DFT results

* Mg3RuPd2InGa2 (Amm2): HISS mean atomic volume 16.9 Å³ per atom
* MoRu4Al3 (P4/mmm): HSE06 hybrid DFT mean atomic volume 13.5 Å³ per atom
* LaCo2P (Cmmm): MACE-MPA-0 (machine-learned potential) mean atomic volume 16.0 Å³ per atom
* HgAg4 (Immm): SevenNet-l3i5 (machine-learned potential) mean atomic volume 19.0 Å³ per atom
* urea phase IV (CH4N2O), P = 0.5 GPa: HSE06+D3 (remark: doubtful: it relaxed to a cell whose proportions differ from the given one's by over 8%) mean atomic volume 8.0 Å³ per atom
* SrAu3Ga2 (P6/mmm): DFT-LDA mean atomic volume 19.8 Å³ per atom
* VPbO2 (R-3m): HSE06 hybrid DFT mean atomic volume 14.4 Å³ per atom
* Al2NP (R3m), at 8 GPa: DFT (PBEsol) mean atomic volume 14.0 Å³ per atom
* Ga8Si3GeO4 (C2), +1.5% biaxial strain in the (100) plane: PET-MAD-S 1.6 (machine-learned potential) mean atomic volume 16.9 Å³ per atom
* Ag4SbBi (F-43m): SevenNet-l3i5 (machine-learned potential) mean atomic volume 21.5 Å³ per atom
* CrTe (I-4m2): DFT (PBEsol) (remark: not the ground state) mean atomic volume 25.1 Å³ per atom; vs measured: CrTe (P63/mmc): volume 21.31 Å³/atom (diffraction)
* Zn2P2O7 (P21/c): DFT (PBEsol) mean atomic volume 11.0 Å³ per atom; vs measured: Zn2P2O7 (C2/c): volume 10.96 Å³/atom (diffraction)
* CH4N2S (P2_1/c), P = 4 GPa: r²SCAN+D4 mean atomic volume 9.7 Å³ per atom; vs measured: CH4N2S (P21/c) at ambient pressure: volume 11.88 Å³/atom (diffraction)
* TaMoW6 (Cmmm): PET-OMat-S (machine-learned potential) mean atomic volume 16.3 Å³ per atom
* Mg4ZnCdO6 (C2), -1% uniaxial strain along [010]: HSE06 hybrid DFT mean atomic volume 10.0 Å³ per atom
* SrAu2Ga2 (P4/nmm): MACE-MPA-0 (machine-learned potential) mean atomic volume 22.3 Å³ per atom
* CuAu-type CuGaS2: r²SCAN+rVV10 mean atomic volume 18.4 Å³ per atom; vs measured: CuGaS2 (I-42d): volume 18.75 Å³/atom (diffraction)
* Hf4Mo (R-3m): PET-OMAD-S (machine-learned potential) mean atomic volume 20.0 Å³ per atom
* CuAgSb2S4 (Pmn2_1): r2SCAN meta-GGA mean atomic volume 22.4 Å³ per atom
* In4Al2P3As3 (P3m1): DFT (PBEsol) mean atomic volume 25.0 Å³ per atom
* Ni3Li (Pmm2): DFT-LDA mean atomic volume 10.0 Å³ per atom
* Mn3Al2Si (Cmmm): HSE06 hybrid DFT (remark: doubtful) mean atomic volume 14.7 Å³ per atom
* HfSe2 (Pnma): r²SCAN+D3(BJ) mean atomic volume 20.4 Å³ per atom
* Rb2Sn2SbBi (P3m1): DFT (PBEsol) mean atomic volume 38.9 Å³ per atom